vdW-DF3-opt2 gives h-BN (space group P6_3/mmc) (applied [1-100]–[0001] shear of +1.5%) (remark: doubtful: the differences between the cells may be largely numerical noise or rounding; without LO-TO splitting) a highest optical phonon frequency at Γ of 1348 cm^-1. Measurements on unstrained BN (hexagonal, AA' stacking, P63/mmc) find a highest zone-centre phonon of 1366 cm⁻¹ (Raman spectroscopy).
LDA predicts that BrH4ILiNaO2 (space group Pm) (at p = 4 GPa) (remark: without LO-TO splitting) has a highest optical phonon frequency at Γ of 3301 cm^-1.